Simulation summary

HSE06 predicts that B6MgNb2 [P6/mmm] (remark: doubtful: it includes the strain energy of another functional's geometry) has a formation enthalpy of -0.66 eV per atom.
When LiO (P63/mmc) is measured, the optical gap is 3.0 eV (powder, 295 K, UV/Vis diffuse reflectance). HSE06 gives LiO [C2/m] a computed lowest direct bandgap of 5.153 eV.
HSE06 gives BeN4Pb2Zn [I-4] a computed lowest direct bandgap of 0.411 eV.
r2SCAN predicts that NaO3Ru [P2_1/m] has a magnetization M of 0.20 Bohr magnetons per atom.
LDA predicts that AsCdSeY [R3m] has a cell volume per atom of 29.4 Å^3/atom.
r2SCAN gives ClHgI3Pb2 [Cm] a formation enthalpy of -0.83 eV per atom.
MACE-MPA-0 (machine-learned potential) gives AsCu3Mg2 [R-3m] (remark: without LO-TO splitting) an ω_max(Γ) of 276 cm-1.
As measured, unstrained Li2O (Fm-3m) has an optical gap of 6.6 eV (optical absorption). HISS gives Li2O [Pnma] (-1% axial strain in the [010] direction) a computed bandgap energy of 8.71 eV.